DFT results

With TASK, we obtain for rock-salt CsF in Fm-3m (on the r2SCAN structure) a calculated VBM–CBM gap of 8.07 eV. Experimentally, it has a band gap of 9.9 eV. Calculations on Rb2ZrF6 in P-3m1 with vdW-DF3-opt2 yield a formation enthalpy of -3.56 eV/atom. With BEEF-vdW, we obtain for BaPd(IO3)4 in P1 an a-axis length of 6.040 angstrom, a unit cell dimension b of 7.608 angstrom, a cell parameter along the c axis of 8.356 angstrom, a unit-cell parameter α of 105.50 deg, an interaxial angle β of 95.48 deg and a lattice angle γ of 112.45 deg. With DFT (r2SCAN), we obtain for C15 NbCr2 an aggregate shear modulus of 64.1 GPa, an isotropic Young's modulus of 177 GPa, a ν_iso of 0.379, a C11 of 312 GPa, a C12 of 209 GPa and a C13 of 209 GPa. As measured, it has a shear modulus of 79.6 GPa (experiment quoted from Chu et al. 1995), a Young's modulus of 214.8 GPa (experiment quoted from Thoma et al. 1997) and a Poisson's ratio of 0.34 (experiment quoted from Chu et al. 1995). Calculations on Fe3Al2Si3O12 garnet with r²SCAN+D3 (remark: D3 may have made this false) yield an atomic volume of 9.4 Å3/atom. In the lab, Fe3Al2Si3O12 (Ia-3d) shows a volume of 9.57 Å³/atom (293 K, diffraction). Calculations on gamma-Ni31Si12 with DFT (PBEsol) yield a formation enthalpy of -0.55 eV/atom. When it is measured, the formation enthalpy is -1850 kJ/mol, or -0.4459 eV/atom. Calculations on Sr3Cr2O8 in R-3m with r²SCAN+D3 yield a magnetic moment of 0.15 μB/atom. As measured, Sr3Cr2O8 (monoclinic, orbitally ordered, C2/c) has a saturation moment per atom of 0.1515 μB (single crystal, in a saturating field, 1.5 K, pulsed high-field magnetisation). With optB86b-vdW, we obtain for Ag2WO4 in Pnn2 a formation enthalpy of -1.35 eV/atom. Measurements on Ag2WO4 (phase not stated) find a formation enthalpy of -965.71 kJ/mol.